First-principles data

HISS predicts that CaGe₂O₅ (P-1, No. 2) (-1% biaxial strain parallel to (100)) has a calculated minimum direct band gap of 6.170 eV, a strain energy per atom of 2.290 meV per atom and an avg. in-plane stress (+ = tension) of -3.293 GPa. PBEsol predicts that Sc₃AlO (P6₃/mmc, No. 194) (remark: without LO-TO splitting) has a highest phonon wavenumber at q = 0 (without LO–TO splitting) of 592 cm⁻¹. SCAN predicts that TiNiCuAl (F-43m, No. 216) has a V/N of 12.7 Å3/atom. EAM (force field) gives Mo3Cu (Cmmm) a V/N of 15.2 Å3/atom. HSE06 predicts that CdHf₃N₄ (Pm-3m, No. 221) (remark: doubtful: it includes the strain energy of another functional's geometry) has a ΔH_f of -1.30 eV per atom. r2SCAN gives NiRhF₆ (R-3, No. 148) (under biaxial strain of +2.4% in the (0001) plane, other dimensions fixed) (remark: without LO-TO splitting) a highest phonon wavenumber at q = 0 (without LO–TO splitting) of 562 cm⁻¹. vdW-DF-C09 predicts that CrAu4 (C2/m) (+4.5% biaxial strain in the (001) plane) has a DOS within ~0.4 eV of E_F of 0.472 states/eV per atom and a maximum site-projected spin moment of 3.602 μ_B. In experiments on unstrained CrAu4 (Au4X structure, I4/m), the ordered moment is 3.2 μB (for Cr, literature magnetic measurement). PBEsol gives BiSeO (I4/mmm, No. 139) an elastic stiffness constant C33 of 115.0 GPa, an elastic stiffness constant C44 of 4.92 GPa and a Poisson's ratio (Hill) of 0.385. r2SCAN predicts that K₂SeI₄ (I4/mmm, No. 139) has an ε(0) of 8.1. PBEsol gives NaScS₂ (P-3m1, No. 164) a B_0 of 55 GPa. r2SCAN predicts that ZrIr₂Ni (P4/mmm, No. 123) has a basal-plane ρλ of 8.303 10⁻¹⁶ Ω m² and a ρ_0λ along c of 12.15 10⁻¹⁶ Ω m². r2SCAN predicts that Na2ZnSiS4 (I-4) has an ε(0) of 8.4. PET-MAD-S 1.6 (machine-learned potential) predicts that Ta2MoIr (Fm-3m) (on the lattice of Ta2NbIr) (remark: without LO-TO splitting) has a highest phonon wavenumber at q = 0 (without LO–TO splitting) of 199 cm⁻¹. rev-vdW-DF2 predicts that Sc₄HfTiIr₆ (C2/m, No. 12) has a calculated band gap of 0.00 eV. r2SCAN predicts that BeCd₃S₂Se₂ (R3m, No. 160) (-0.5% biaxial strain parallel to (10-10)) has a strain energy per atom of 0.337 meV per atom and an avg. in-plane stress (+ = tension) of -0.451 GPa. MACE-MPA-0 (machine-learned potential) predicts that Ta₆As₅P (P-62m, No. 189) has a B_0 of 219 GPa. HSE06 gives Ba₃Sc₂ZrS₅O₄ (P1, No. 1) (remark: doubtful) an average electron effective mass of 3.72 m₀. r2SCAN gives Sr₂CoIrIn₄ (Amm2, No. 38) a DOS within ~0.2 eV of E_F of 0.656 states/eV per atom. MACE-MPA-0 (machine-learned potential) predicts that Rh3PtAl4 (Pmmm) (remark: without LO-TO splitting) has a highest phonon wavenumber at q = 0 (without LO–TO splitting) of 311 cm⁻¹. r2SCAN predicts that CuGaC4N4 (P-43m) (-0.75% uniaxial strain along [111]) has an ε(0) of 3.3. MACE-MPA-0 (machine-learned potential) predicts that AgMgBi (C2/m) has a V/N of 25.3 Å3/atom. HSE06 predicts that BeZn₃Te₄ (P-43m, No. 215) (+1.5% biaxial strain parallel to (111)) has a calculated minimum direct band gap of 2.502 eV. LDA gives InAl₂P₂As (I-4m2, No. 119) a V/N of 22.3 Å3/atom. r2SCAN gives Zr₃Al₃Si₂C₄ (P-3m1, No. 164) a ΔH_f of -0.32 eV per atom. r2SCAN gives rhombohedral alite (C3S) (-1.2% biaxial strain parallel to (10-10)) a lowest zone-centre optic mode frequency (negative when imaginary) of 58.75 cm⁻¹. PBEsol predicts that eta-AuSn₄ (Ccce, No. 68) (-0.8% axial strain in the [100] direction) (remark: without LO-TO splitting) has a highest phonon wavenumber at q = 0 (without LO–TO splitting) of 141 cm⁻¹. PBEsol predicts that NaCd₂GaSe₄ (Pmn2₁, No. 31) has a v_t (polycrystal) of 1.593 km/s and a Debye temperature from elastic wave velocities of 176.9 K. WC gives Ta₄RhCu (Cmmm, No. 65) a DOS within ~0.2 eV of E_F of 1.006 states/eV per atom. HSE06 gives BaRh₂GaAs (I4mm, No. 107) (-0.5% biaxial strain parallel to (100)) a calculated band gap of 0.00 eV. PBEsol+D3(BJ) predicts that Li₆PN (P-3m1, No. 164) (superlattice with a 2 + 2 repeat) has an average electron effective mass of 0.29 m₀. PET-MAD-S 1.6 (machine-learned potential) predicts that Hf₅Zn (P-62m, No. 189) has a modulus of rigidity (Hill average) of 42.70 GPa, a Hill-averaged Young's modulus of 110.8 GPa, an elastic stiffness constant C11 of 141.6 GPa, an elastic stiffness constant C12 of 69.74 GPa, an elastic stiffness constant C13 of 54.33 GPa and an elastic stiffness constant C33 of 179.0 GPa. PBEsol predicts that Zr6CuAg (Pm-3) has a Poisson's ratio (Hill) of 0.340, a longitudinal acoustic velocity (polycrystalline average) of 4.675 km/s, a v_t (polycrystal) of 2.303 km/s and a Debye temperature from elastic wave velocities of 283.8 K.